{"compound": "cubic LiGa intermetallic", "space_group": "Fd-3m, #227", "system": "(001)-plane biaxial strain: -1%", "method": "DFT (PBE)", "remark": "without LO-TO splitting", "highest-frequency Γ mode without LO–TO splitting [cm⁻¹]": 348}
{"compound": "SbAlP2", "space_group": "P3m1", "method": "DFT (PBEsol)", "remark": "without LO-TO splitting", "highest-frequency Γ mode without LO–TO splitting [cm⁻¹]": 475}
{"compound": "Li2CuGe", "space_group": "F-43m", "method": "DFT (PBEsol)", "remark": "without LO-TO splitting", "highest-frequency Γ mode without LO–TO splitting [cm⁻¹]": 438}
{"compound": "rocksalt ZrC", "system": "(001)-plane biaxial strain: -1.5%", "method": "PET-OMAD-S (machine-learned potential)", "remark": "without LO-TO splitting", "highest-frequency Γ mode without LO–TO splitting [cm⁻¹]": 451, "experimental value": "unstrained ZrC (Fm-3m): zone-centre TO phonon = 13 THz (zone-centre optical mode, TO and LO not distinguished)"}
{"compound": "LiF", "space_group": "Fm-3m", "system": "at 4.5 GPa", "method": "DFT (PBEsol)", "remark": "without LO-TO splitting", "highest-frequency Γ mode without LO–TO splitting [cm⁻¹]": 355, "experimental value": "LiF (Fm-3m) at ambient pressure: highest zone-centre phonon = 305.2 cm⁻¹"}
{"compound": "rhombohedral ordered Sc0.5In0.5N", "space_group": "R-3m, #166", "method": "DFT (PBEsol)", "remark": "without LO-TO splitting", "highest-frequency Γ mode without LO–TO splitting [cm⁻¹]": 580}
{"compound": "galena (PbS)", "space_group": "Fm-3m", "system": "at 2 GPa", "method": "DFT (PBEsol)", "remark": "without LO-TO splitting", "highest-frequency Γ mode without LO–TO splitting [cm⁻¹]": 92, "experimental value": "PbS (Fm-3m) at ambient pressure: highest zone-centre phonon = 65.04 cm⁻¹ (300 K, zone-centre TO phonon)"}
{"compound": "strontiofluorite (SrF2)", "system": "(001)-plane biaxial strain: -1.6%", "method": "DFT (PBEsol)", "remark": "without LO-TO splitting", "highest-frequency Γ mode without LO–TO splitting [cm⁻¹]": 300, "experimental value": "unstrained SrF2 (fluorite, Fm-3m): highest zone-centre phonon = 383 cm⁻¹ (300 K)"}
{"compound": "D022 TiAl3", "system": "+1.6% axial strain in the [001] direction", "method": "EAM (force field)", "remark": "doubtful: it relaxed to a cell whose proportions differ from the given one's by over 8%; without LO-TO splitting", "highest-frequency Γ mode without LO–TO splitting [cm⁻¹]": 376}
{"compound": "CsCl-type NiAl", "method": "DFT (PBE)", "remark": "without LO-TO splitting", "highest-frequency Γ mode without LO–TO splitting [cm⁻¹]": 290}
{"compound": "hexagonal indium copper antimonide InCu2Sb", "space_group": "P-6m2, #187", "method": "DFT (PBEsol)", "remark": "without LO-TO splitting", "highest-frequency Γ mode without LO–TO splitting [cm⁻¹]": 234}
{"compound": "AlB2-type TiB2", "space_group": "P6/mmm", "system": "+2% biaxial strain in the (0001) plane", "method": "DFT (PBEsol)", "remark": "without LO-TO splitting", "highest-frequency Γ mode without LO–TO splitting [cm⁻¹]": 819}
{"compound": "tetragonal MoGeSi", "space_group": "I4mm, #107", "method": "DFT (PBEsol)", "remark": "without LO-TO splitting", "highest-frequency Γ mode without LO–TO splitting [cm⁻¹]": 362}
{"compound": "tetragonal hafnium zirconium carbide Hf2ZrC3", "space_group": "I4/mmm, #139", "method": "PET-OMAD-S (machine-learned potential)", "remark": "without LO-TO splitting", "highest-frequency Γ mode without LO–TO splitting [cm⁻¹]": 601}
{"compound": "rhombohedral magnesium nickel boride Mg2Ni3B", "space_group": "R-3m, #166", "method": "DFT (r2SCAN)", "remark": "without LO-TO splitting", "highest-frequency Γ mode without LO–TO splitting [cm⁻¹]": 420}
{"compound": "tetragonal ordered Ga0.5Al0.5Sb", "space_group": "P-4m2, #115", "method": "DFT (PBEsol)", "remark": "without LO-TO splitting", "highest-frequency Γ mode without LO–TO splitting [cm⁻¹]": 325}
{"compound": "tetragonal strontium zinc nitride Sr2ZnN2", "space_group": "I4/mmm, #139", "system": "under 20 GPa pressure", "method": "DFT (PBEsol)", "remark": "without LO-TO splitting", "highest-frequency Γ mode without LO–TO splitting [cm⁻¹]": 755}
{"compound": "tetragonal LiHF2", "space_group": "I4/mcm, #140", "method": "DFT (PBEsol)", "remark": "without LO-TO splitting", "highest-frequency Γ mode without LO–TO splitting [cm⁻¹]": 1800}
{"compound": "alpha-Sn", "system": "(001)-plane biaxial strain: +3%, cell clamped out of plane", "method": "GFN1-xTB (tight binding)", "remark": "without LO-TO splitting", "highest-frequency Γ mode without LO–TO splitting [cm⁻¹]": 201, "experimental value": "Sn (alpha (diamond cubic), Fd-3m): highest zone-centre phonon = 196.7 cm⁻¹ (film, 300 K, Raman mapping)"}
{"compound": "HfNbC2", "space_group": "P4/mmm", "method": "DFT (PBE)", "remark": "without LO-TO splitting", "highest-frequency Γ mode without LO–TO splitting [cm⁻¹]": 608}
{"compound": "tetragonal ordered Ge0.5Si0.5C", "space_group": "P-4m2, #115", "method": "DFT (PBEsol)", "remark": "without LO-TO splitting", "highest-frequency Γ mode without LO–TO splitting [cm⁻¹]": 778}
{"compound": "rocksalt ScSb", "space_group": "Fm-3m, #225", "system": "under 4.5 GPa pressure", "method": "DFT (PBEsol)", "remark": "without LO-TO splitting", "highest-frequency Γ mode without LO–TO splitting [cm⁻¹]": 245}
{"compound": "Ti2CuAl", "space_group": "P4/mmm", "method": "DFT (r2SCAN)", "remark": "without LO-TO splitting", "highest-frequency Γ mode without LO–TO splitting [cm⁻¹]": 319}
{"compound": "RhCuAl2", "space_group": "P4/mmm", "method": "PET-OMAD-S (machine-learned potential)", "remark": "without LO-TO splitting", "highest-frequency Γ mode without LO–TO splitting [cm⁻¹]": 364}